orthorhombic Sn₂Fe₃Cr₃ (Amm2) by SevenNet-l3i5 (machine-learned potential) -> lowest optical phonon at the zone centre (negative if imaginary) 47.74 cm⁻¹
tetragonal Au₂Mn (I4/mmm), biaxial ε_∥ = +2.4%, (001) plane by rSCAN -> density of states within about 0.2 eV of the Fermi level 0.349 states/eV per atom, mean Fermi velocity 8.189 10⁵ m/s, spin polarisation near the Fermi level -21.23 %, largest spin moment on one atom 4.138 μB, energy relative to the unstrained cell 6.598 meV/atom, mean in-plane stress, positive in tension 3.111 GPa; vs experiment: unstrained Au2Mn (I4/mmm): ordered moment = 3.5 μB (for Mn)
monoclinic Al₆Sb₅As (Pm) by PET-MAD-S 1.6 (machine-learned potential) -> volume 28.4 Å³/atom
BiSbTe3, sheet by HSE06@PBE -> electron affinity 4.27 eV